Computed values

crystal & symmetry & case & functional & calculated smallest valence-to-conduction band gap at the same k-point [eV] & experiment \\
\hline
SnBiSbTe4 & R3m, #160 & 2D sheet, 1 ML & LDA & 0.788 & - \\
diamond-cubic germanium & Fd-3m, #227 & (001) surface, d_slab = 8.5 Å, hydrogen termination & GGA-PBEsol & 1.194 & - \\
chalcopyrite silver aluminum selenide & - & - & GGA-PBEsol & 0.998 & band gap = 2.55 eV (chalcopyrite) \\
ZrO2 & P42/nmc & (100) surface, 3.6 Å film & HSE & 5.215 & ZrO2 (tetragonal, P42/nmc): smallest direct gap = 5.87 eV (film, nanostructure, 5 nm layers in Al2O3 nanolaminate, Al2O3 absorption subtracted, optical transmission and reflection) \\
γ-gallium selenide & R3m, #160 & 2D sheet, 1 ML & HSE06@PBE & 2.958 & GaSe (R3m): band gap = 3.5 eV (film, doped, 1 layer, 77 K, Scanning tunnelling spectroscopy) \\
B1 magnesium oxide & - & - & LDA & 4.443 & band gap = 7.67 eV (ground-state structure, not zinc-blende) \\
Na2HCl & R-3m, #166 & - & HSE06@PBE & 5.204 & - \\
tiemannite (mercury selenide) & - & (110) surface, 4.3-Å-thick slab & HSE & 1.912 & bulk HgSe (F-43m): band gap = 0.0 eV (zero-gap material) \\
AlInN2 & R3m, #160 & (11-20) surface, 9.9-Å-thick slab & HSE06@PBE & 2.014 & Al0.5In0.5N (alloy, wurtzite, P63mc): optical gap = 2.56 eV (film, sputtered on sapphire, degenerate n-type 10^20-10^21 cm-3, Burstein-Moss shifted) \\
gamma-copper(I) bromide & - & (110) surface, 8.1-Å-thick slab & HSE & 2.892 & bulk CuBr (zinc blende, F-43m): band gap = 3.05 eV (298 K) \\
CuPt-ordered Ga2PAs & R3m & - & PBE0@PBE & 2.130 & GaP0.5As0.5 (alloy, F-43m): smallest direct gap = 2.04 eV (polycrystal, 1e+17 carriers per cm³, 300 K, electroreflectance) \\
HgMg4Te5 & I-4 & (100) surface, 5.1 Å film & GGA-PBEsol & 2.012 & - \\
zinc-blende ZnSe & - & - & PBE+SOC & 1.022 & band gap = 2.67 eV (300 K, direct) \\
Nb2Se3 & P2_1/m, #11 & (010) surface, 5.2-Å-thick slab & r²SCAN & 0.410 & - \\
2H-MoTe2 & P63/mmc & - & LDA (VWN) & 1.020 & smallest direct gap = 1.06 eV (spectroscopic ellipsometry) \\
In6PN5 & P31m, #157 & - & HSE & 0.624 & - \\
HgTe & F-43m & (110) surface, 11.8 Å film & HSE & 0.895 & bulk HgTe (zincblende, F-43m): band gap = 0.0 eV (298 K, zero-gap, direct) \\
wurtzite aluminum phosphide & P6_3mc, #186 & - & HSE06@PBE & 3.223 & AlP (zincblende, F-43m): smallest direct gap = 3.62 eV (298 K) \\
Sb6SSe2Te6 & Cm, #8 & 2D sheet, 1 ML & HSE06@PBE & 1.256 & - \\
Al2B3P5 & Cm, #8 & (010) surface, 6.8-Å-thick slab & PBE+D3 & 0.837 & - \\
LaAgF4 & R-3m, #166 & (11-20) surface, 8.3-Å-thick slab & HSE06@PBE & 4.639 & - \\
rutile tin dioxide & - & - & HSE06@PBE & 2.790 & band gap = 3.8 eV (rutile, powder, UV-vis-NIR diffuse reflectance) \\
In3P2As & P3m1, #156 & (11-20) surface, 8.4-Å-thick slab & HSE06@PBE & 1.701 & - \\
CaSnO3 & Pnma & (001) surface, 11.2 Å film & LDA & 1.238 & - \\
orthorhombic magnesium silicon nitride & - & (010) surface, 6.5-Å-thick slab & HSE & 4.231 & MgSiN2 (Pna21): smallest direct gap = 6.35 eV (film, optical transmittance) \\
Sb2Se2Te & R3m, #160 & 2D sheet, 1 ML & LAK & 1.145 & - \\
Ga3AsSb2 & I-4m2 & - & AM05 & 0.215 & - \\
B3SbAs2 & Imm2, #44 & (010) surface, 20.9-Å-thick slab & r²SCAN & 1.277 & - \\
InAlSb2 & R3m, #160 & - & r²SCAN+rVV10 & 0.631 & - \\
CdSiN2 & R3m, #160 & (11-20) surface, 9.5-Å-thick slab & LDA & 0.392 & - \\
bismuth tellurochloride (BiTeCl) & P6_3mc, #186 & 2D sheet, 3 monolayers & HSE06@PBE & 1.049 & bulk BiTeCl (polar hexagonal layered, P63mc): band gap = 0.7 eV (optical spectroscopy) \\
galena (lead sulfide) & Fm-3m, #225 & (001) surface, 9.0-Å-thick slab & r²SCAN+rVV10 & 1.231 & bulk PbS (rocksalt, Fm-3m): smallest direct gap = 0.41 eV (300 K) \\